First-principles data

1. HgTe$_{5}$ [Pmna, #53]: GGA-PBEsol average volume per atom 30.9 A^3/atom
2. ordered Ge$_{0.3125}$Si$_{0.6875}$ [Pm, #6], -1% biaxial strain in the (001) plane: GGA-PBE average volume per atom 21.1 A^3/atom
3. ordered Zr$_{0.5}$Ti$_{0.5}$Cu [Amm2, #38], -1.6% biaxial strain in the (100) plane: GGA-PBEsol average volume per atom 15.3 A^3/atom
4. Ga2AlSb3 [P3m1]: GGA-PBEsol average volume per atom 28.8 A^3/atom
5. MnTe [Cmcm, #63]: MACE-MPA-0 (machine-learned potential) (remark: doubtful: it relaxed to a cell whose proportions differ from the given one's by over 8%) average volume per atom 23.9 A^3/atom [experiment: MnTe (P63/mmc): volume 26.62 Å³/atom (diffraction)]
6. Ga$_{2}$AlP$_{3}$ [P3m1, #156], +2% biaxial strain in the (0001) plane: CHGNet 0.3.0 (machine-learned potential) average volume per atom 21.2 A^3/atom
7. CsCl-type LiAu: GGA-PBEsol average volume per atom 14.5 A^3/atom
8. orthorhombic perovskite BaTiO$_{3}$, +3% uniaxial strain along [010]: PET-OMat-S (machine-learned potential) average volume per atom 14.0 A^3/atom [experiment: unstrained BaTiO3 (Amm2): volume 12.87 Å³/atom (diffraction)]
9. ordered Ge$_{0.75}$Sn$_{0.25}$ [P3m1, #156]: GGA-PBE average volume per atom 27.3 A^3/atom
10. Y2CdZrO6 [P21/c]: MACE-MPA-0+D3(BJ) (machine-learned potential) average volume per atom 13.7 A^3/atom
11. ordered InP$_{0.5}$Sb$_{0.5}$ [R3m, #160]: GGA-PBE average volume per atom 31.3 A^3/atom
12. CsTlClF$_{2}$ [Imm2, #44]: GGA-PBEsol average volume per atom 24.8 A^3/atom